Simulation summary

Within HSE06, BaB2VO6 in R-3 is found to have a calculated gap between filled and empty levels of 2.744 eV and a largest spin moment on one atom of 0.987 μB.
The neutral O vacancy (V_O) in Ir2InO6 in P-31m (27-site supercell) was studied in r2SCAN, where its spin polarisation near the Fermi level equals -20.26 %.
Within r2SCAN+D3(BJ), TiSTe in P2/m is found to have a lattice constant a of 6.207 Å, a lattice constant b of 3.483 Å, a lattice constant c of 6.462 Å, a density of 4.957 g/cm³, a mean distance to the nearest neighbour of 2.532 Å and a β of the conventional cell of 95.58 °.
The neutral Rh vacancy (V_Rh) in SrRhIrGe2 in I-4m2 (25-site supercell, all Δμ = 0 relative to the elemental phases) was studied in PBEsol, where its formation energy equals 1.70 eV.
Mn5ZnGa4(101) surface in P4/mmm (d_slab = 7.9 Å) was studied in LDA (remark: doubtful: it includes the strain energy of another functional's geometry), where its surface energy equals 2.42 J/m2.
Within PBEsol, ordered GaP0.2Sb0.8(100) surface in Imm2 (d_slab = 8.5 Å) is found to have an electron affinity of 4.01 eV.
Rh at the Sb position (Rh_Sb) (site 1 of 2) in hexagonal GeSb4Te7 in P-3m1 (substituted fraction x = 1/12) was studied in SevenNet-l3i5 (machine-learned potential) (remark: doubtful: it includes the strain energy of another functional's geometry), where its substitution energy equals -0.31 eV.
Within HSE06, YIr2B2(010) surface in Fddd (d_slab = 9.2 Å) is found to have a calculated band gap of 0.00 eV.
eta-Mn3N2 was studied in HSE06 (remark: not the ground state), where its density of states within about 0.2 eV of the Fermi level equals 0.249 states/eV per atom, its spin polarisation near the Fermi level equals -27.42 % and its largest spin moment on one atom equals 3.688 μB. When it is measured, the ordered moment is 3.4 μB (for Mn, 11 K, neutron powder diffraction).
Zr at the La position (Zr_La) in LaYSbBi in R3m (doped with 25% zirconium) was studied in HSE06, where its density of states within about 0.4 eV of the Fermi level equals 0.222 states/eV per atom.
SrMg2PtIn(100) surface in I4mm (d_slab = 10.9 Å) was studied in r2SCAN, where its mean distance to the nearest neighbour equals 2.777 Å, its distance between the film's outermost nuclei equals 9.243 Å and its shortest distance between two atoms equals 2.592 Å.
CsCdBiBr6(11-20) surface in P312 (d_slab = 3.6 Å) was studied in PET-OMAD-S (machine-learned potential), where its surface energy equals 0.13 J/m2.
A (0001)-oriented film of AcAt3 (thickness ≈ 12 Å, I substituted for the outermost At) was studied in sX-LDA, where its calculated smallest direct gap equals 2.998 eV.
The (010) surface of TiNb2Mo6 in P-1 (13.3 Å film) was studied in HSE06, where its density of states within about 0.2 eV of the Fermi level equals 0.615 states/eV per atom.
Within PBEsol, IrAl2O6 in P42/mnm is found to have a density of states within about 0.4 eV of the Fermi level of 0.429 states/eV per atom.
Within WC, a (110) film of MgPtIn (about 11 Å thick, with Pb for the outermost In) is found to have a calculated band gap of 0.00 eV.
Within r2SCAN, BaAu2Ga2 in P4/nmm is found to have a density of states within about 0.4 eV of the Fermi level of 0.515 states/eV per atom.
A neutral Nb interstitial in TaNb2MoS8 in P-6m2 (48-atom cell) was studied in HSE12s, where its net spin moment of the cell equals 3.233 μB and its largest spin moment on one atom equals 0.605 μB.
A neutral W vacancy (site 3 of 3) in Ta5NbW3Ru3 in Pm (24-atom cell) was studied in r2SCAN (remark: doubtful: the average over energy may be far from the value at the Fermi level itself, and can even change the other way), where its density of states within about 0.4 eV of the Fermi level equals 0.431 states/eV per atom.
Within optPBE-vdW, Bi at the In position (Bi_In) in wurtzite InAs (substituted fraction x = 1/18) (remark: doubtful: it includes the strain energy of another functional's geometry) is found to have a substitution energy of 1.10 eV.
Within r2SCAN, epsilon-Ti2N(001) surface (d_slab = 4.5 Å) is found to have a surface energy of 2.82 J/m2.
Within HSE06, Ge at the As position (Ge_As) in Ba2Ca2As2O in I4/mmm (substituted fraction x = 1/10) (remark: doubtful) is found to have a calculated widest gap near the Fermi level of 0.514 eV.
Within HSE06, MoGe2O6(001) surface in C2/c (d_slab = 10.6 Å) is found to have a largest spin moment on one atom of 0.531 μB.
Au substituting for Ni (next to 2 Cu, 6 Fe and 4 Ni) in Fe5Ni6Cu in Cmmm (1 in 18) was studied in r2SCAN, where its density of states within about 0.4 eV of the Fermi level equals 0.611 states/eV per atom, its spin polarisation near the Fermi level equals -57.69 %, its net spin moment of the cell equals 56.53 μB and its largest spin moment on one atom equals 3.151 μB.